Hf2Ni2Pt [P4/mbm] was studied in r²SCAN, where its volume equals 15 Å³ per atom.
Within r²SCAN, TiNbCAs [P63mc, #186] is found to have a volume of 14 Å³ per atom.
CrNbF6 [P-1, #2] was studied in r2SCAN+U, where its volume equals 14 Å³ per atom. Experiment gives CrNbF6 (I4/mmm) a volume of 16.22 Å³/atom (293 K, diffraction).
Within r²SCAN, Zr2Ni4GaSb [P-3m1, #164] is found to have a volume of 15 Å³ per atom.
wolframite-type MgMoO4 [P2/c, #13] was studied in r²SCAN, where its volume equals 11 Å³ per atom. Experimentally, MgMoO4 (C2/m) has a volume of 13.23 Å³/atom (293 K, diffraction).
Within r²SCAN, LaPt3In3 [P63/m, #176] is found to have a volume of 23 Å³ per atom.
Within r2SCAN+rVV10, CuAuI2 [Pm, #6] is found to have a volume of 29 Å³ per atom.
Within r2SCAN+U, Mg14CoFeO16 [P4/mmm, #123] is found to have a volume of 9 Å³ per atom.
Cr3S4 [P63/m, #176] was studied in r²SCAN, where its volume equals 18 Å³ per atom. When Cr3S4 (C2/m) is measured, the volume is 15.71 Å³/atom (diffraction).
Within r²SCAN, LaGaAl2 [Cmcm, #63] is found to have a volume of 22 Å³ per atom.
Within r²SCAN, NdSm2Tb5 [Pbam, #55] is found to have a volume of 33 Å³ per atom.
Gd2(C2O4)(HPO3)2·4H2O [P-1, #2] was studied in r²SCAN, where its volume equals 11 Å³ per atom. Experimentally, Gd2(C2O4)(HPO3)2·4H2O (P-1) has a volume of 10.83 Å³/atom (296 K, diffraction).
Within r²SCAN, HfRhPtAu [I-4m2, #119] is found to have a volume of 16 Å³ per atom.
Within r2SCAN+U, Sr3Y2BiCu3FeO12 [Amm2] is found to have a volume of 13 Å³ per atom.
C5H7Cl4N2Sb [P21/c, #14] was studied in r2SCAN+rVV10, where its volume equals 14 Å³ per atom. In the lab, it shows a volume of 14.32 Å³/atom (200 K, diffraction).
K3InV2O8 [P-3m1] was studied in r²SCAN, where its volume equals 15 Å³ per atom.